Calculations on SnW2O8 [Cmmm] with PW91 yield an energy of formation of -1.8 eV/atom.

Calculations on In3GaN4 [P3m1] with GFN1-xTB (tight binding) yield a volume of 16 Å³/atom.

Calculations on GeSi5N8 [Pm] (-3.6% biaxial strain in the (001) plane) with GFN1-xTB (tight binding) yield a volume of 11 Å³/atom.

Calculations on MgAg2SiO4 [P-3m1] with DFT (PBE) yield a density of 4.919 g/cm³, a mean distance to the nearest neighbour of 1.975 Å, a lattice constant a of 2.864 Å, a lattice constant c of 15.78 Å and a mean distance from the Ag site to its first shell of neighbours of 2.083 Å.

Calculations on NbReP [Pnma] with DFT (PBE) yield a volume of 15 Å³/atom.

With PET-MAD-S 1.6 (machine-learned potential), we obtain for SnSi5C2Ge4 [Pm] a volume of 18 Å³/atom.

Calculations on HfTi3O8 [C2/m] (+4.5% biaxial strain in the (100) plane) with MACE-MPA-0+D3(BJ) (machine-learned potential) yield an energy relative to the unstrained cell of 41.35 meV/atom and a mean in-plane stress, positive in tension of 13.41 GPa.

Calculations on HfSnGe2O8 [I-4m2] with DFT-LDA yield a mean electron mass of 0.30 m_e.

Calculations on Cd2Zn3S4Se [R3m] (-3.6% biaxial strain in the (0001) plane) with DFT (PBEsol) yield a volume of 21 Å³/atom.

Calculations on WCo2Al [Fm-3m] (spins alternating (111) planes) with DFT (PBEsol) yield a density of 11.09 g/cm³ and a mean distance to the nearest neighbour of 2.519 Å.

Calculations on CdZnTe2 [R3m] (-1.5% biaxial strain in the (0001) plane) with DFT (PBEsol) (remark: without LO-TO splitting) yield a top optical phonon of 184 cm-1.

Calculations on Na2La2Si3O10 [I4/mmm] (-0.8% biaxial strain in the (001) plane) with B3LYP yield a calculated smallest direct gap of 5.699 eV.

Calculations on Mn2SSe [P3m1] with WC (remark: not the ground state) yield a mean Fermi velocity of 1.730 10⁵ m/s and a largest spin moment on one atom of 4.247 μB.

Calculations on TiTa2NbC4 [P2/m] (+1.5% biaxial strain in the (001) plane) with DFT (PBEsol) yield a volume of 11 Å³/atom.

With DFT (PBEsol), we obtain for TiIr3O8 [C2/m] (at 2.5 GPa) a calculated band gap of 0.0 eV.

Calculations on Co2Pd2GeSi3 [Pm] with DFT (PBE) yield a density of states within about 0.2 eV of the Fermi level of 0.316 states/eV per atom.

With PET-OMat-S+D3(BJ) (machine-learned potential), we obtain for SbSBr [Pnma] a volume of 26 Å³/atom. When it is measured, the volume is 26.01 Å³/atom (diffraction).

Calculations on a sheet of SnGeSe2 (+3% biaxial strain in its plane) with HSE06 hybrid DFT yield an ionization energy of 5.4 eV.

Calculations on HgCdSeTe [Pmm2] with Stillinger-Weber (force field) yield a lowest optical phonon at the zone centre (negative if imaginary) of 71.46 cm⁻¹.

Calculations on Pt5Pd3Si8 [Pm] (-2% uniaxial strain along [001]) with PET-OMAD-S (machine-learned potential) yield an energy relative to the unstrained cell of 3.185 meV/atom and a uniaxial stress, positive in tension of -3.425 GPa.

With DFT (PBE), we obtain for beta-quartz SiO2 (-2% biaxial strain in the (0001) plane) an energy relative to the unstrained cell of 5.338 meV/atom and a mean in-plane stress, positive in tension of -2.868 GPa.

With r2SCAN meta-GGA, we obtain for Na2LiCrF7 [Ima2] a net moment of 0.2 μB/atom.

With DFT (PBEsol), we obtain for Mn3Ni [Pm-3m] (remark: doubtful) a volume of 10 Å³/atom.

With DFT-LDA, we obtain for ScAlO3 [Pm-3m] a mean electron mass of 0.59 m_e.